PET-OMat-S+D3(BJ) (machine-learned potential) run on ordered In0.4Ga0.6As0.2Sb0.8 in R3m, #160 finished: atomic volume = 30.0 A^3/atom
GAM run on Y3Zn2Si in P4/mmm (remark: without LO-TO splitting) finished: highest Γ-point phonon frequency = 270 cm^-1
optB88-vdW run on Zr2Sn3S10 in P-3m1, #164 (remark: doubtful: it includes the strain energy of another functional's geometry) finished: formation energy from the elements = -1.03 eV atom⁻¹
PBEsol run on K2MgGeSeS3 in Cm, #8 finished: computed band gap Eg = 2.45 eV
vdW-DF3-opt2 run on tin (Sn) in Cmcm, #63 finished: DOS within ~0.4 eV of EF = 0.109 states/eV per atom
r2SCAN+D4 run on CaMg2Se3 in Immm, #71 finished: mean clamped-ion dielectric constant = 5.594, n∞ (orientational average) = 2.365
PET-OMat-S (machine-learned potential) run on LiNbRhGa in F-43m, #216 finished: polycrystalline longitudinal sound velocity = 5.593 km/s, speed of sound (shear waves, polycrystal) = 3.067 km/s, θD^el = 417.6 K
HSE06 run on Ba2IrZnO6 in Fm-3m, #225, P = 3 GPa (remark: not the ground state) finished: atomic volume = 13.0 A^3/atom
PBEsol run on SrAuBi in F-43m, #216 finished: atomic volume = 29.3 A^3/atom; vs measured: SrAuBi (P63/mmc): volume = 28.80 Å³/atom (diffraction)
HSE06 run on 2H-molybdenum ditelluride in P63/mmc, #194 finished: computed band gap Eg = 1.17 eV; vs measured: band gap = 1.0 eV (2H)
HSE03 run on CoAgCu3 in R3m, #160 finished: atomic volume = 13.5 A^3/atom
LAK run on NbWMoC3 in Amm2, #38 finished: computed band gap Eg = 0.00 eV
LC-ωPBE run on Na2Pb2S3 in C2/m, #12 finished: atomic volume = 28.1 A^3/atom
HSE06 run on BaSi2 in P4332 finished: formation energy from the elements = -0.39 eV atom⁻¹; vs measured: BaSi2 (Pnma): formation enthalpy = -140 kJ/mol (powder, Knudsen effusion vapour pressures)
HSE06 run on CaPdAl6 in P4/mmm, #123 finished: stiffness matrix element C33 = 110.9 GPa, stiffness matrix element C44 = 52.58 GPa, Poisson's ratio (Hill) = 0.291, polycrystalline longitudinal sound velocity = 6.303 km/s, speed of sound (shear waves, polycrystal) = 3.423 km/s, θD^el = 423.7 K
r2SCAN run on PbIrF6 in R-3, #148 finished: stiffness matrix element C11 = 22.60 GPa, stiffness matrix element C12 = 14.35 GPa, stiffness matrix element C13 = 15.54 GPa, stiffness matrix element C33 = 36.02 GPa, stiffness matrix element C44 = 15.69 GPa, maximum local spin moment = 0.603 μ_B
LDA run on vanadium disulfide (VS2) in R-3m, #166, (0001) plane strained biaxially by +1.6%, remaining dimensions unchanged (remark: doubtful) finished: total energy per atom referenced to zero strain = 5.834 meV/atom, mean in-plane stress σ∥ (positive = tensile) = 3.334 GPa
BEEF-vdW run on niobium monoxide (NbO) in Pm-3m, #221, P = 2.5 GPa finished: DOS within ~0.2 eV of EF = 0.389 states/eV per atom
LDA run on ZrPtGa2 in Cmcm, #63 finished: DOS within ~0.4 eV of EF = 0.423 states/eV per atom
PBEsol run on La2O3 in R-3c (remark: without LO-TO splitting) finished: highest Γ-point phonon frequency = 509 cm^-1; vs measured: La2O3 (P-3m1): highest zone-centre phonon = 408 cm⁻¹ (single crystal, Raman spectroscopy)
PBEsol run on InGa2PBi2 in I-4m2 finished: formation energy from the elements = 0.03 eV atom⁻¹
r2SCAN run on CaFeCoP2 in I-4m2, #119 (remark: doubtful: it relaxed to a cell whose proportions differ from the given one's by over 8%) finished: atomic volume = 14.8 A^3/atom
PET-MAD-S 1.6 (machine-learned potential) run on AlB3As4 in R3m, #160 finished: frequency of the lowest Γ-point optical mode (negative values denote imaginary frequencies) = 77.66 cm^-1
MACE-MPA-0 (machine-learned potential) run on CoNiCuSn in Pmmm, #47 finished: atomic volume = 13.3 A^3/atom